Si4S7O (P1) by MACE-MPA-0 (machine-learned potential) (remark: without LO-TO splitting) => maximum zone-center phonon frequency (no LO-TO splitting) 899 cm^-1
Cu2SrSiAs (I4mm) by HSE06 hybrid DFT (remark: without LO-TO splitting) => maximum zone-center phonon frequency (no LO-TO splitting) 334 cm^-1
ZnCoZr (Imma) by PET-OMat-S (machine-learned potential) (remark: without LO-TO splitting) => maximum zone-center phonon frequency (no LO-TO splitting) 308 cm^-1
V3S2 (I4/mmm) by r2SCAN+D3(BJ) (remark: without LO-TO splitting) => maximum zone-center phonon frequency (no LO-TO splitting) 416 cm^-1
SnZnBa2 (Fm-3m) by r2SCAN meta-GGA (remark: without LO-TO splitting) => maximum zone-center phonon frequency (no LO-TO splitting) 95 cm^-1
ScRhAu2 (P4/mmm), -1.5% uniaxial strain along [110] by HSE06 hybrid DFT (remark: without LO-TO splitting) => maximum zone-center phonon frequency (no LO-TO splitting) 222 cm^-1
Lu2SrS2H4 (I4/mmm), -0.5% strain applied along the [100] axis by DFT (PBEsol) (remark: without LO-TO splitting) => maximum zone-center phonon frequency (no LO-TO splitting) 1102 cm^-1
anticotunnite lithium oxide, -0.5% strain applied along the [010] axis by r2SCAN+D4 (remark: without LO-TO splitting) => maximum zone-center phonon frequency (no LO-TO splitting) 694 cm^-1 [expt.: unstrained Li2O (antifluorite, Fm-3m): highest zone-centre phonon = 520 cm⁻¹ (powder, Raman spectroscopy)]
Al4NP2Sb (P3m1) by r2SCAN meta-GGA (remark: without LO-TO splitting) => maximum zone-center phonon frequency (no LO-TO splitting) 721 cm^-1
InZnSc2 (Fm-3m) by HISS (remark: without LO-TO splitting) => maximum zone-center phonon frequency (no LO-TO splitting) 218 cm^-1
GaIn2N2As (P3m1) by DFT (PBEsol) (remark: without LO-TO splitting) => maximum zone-center phonon frequency (no LO-TO splitting) 528 cm^-1
NiPdCaP2 (I-4m2), uniaxial [001] strain of +3.6%, laterally clamped by r2SCAN meta-GGA (remark: without LO-TO splitting) => maximum zone-center phonon frequency (no LO-TO splitting) 333 cm^-1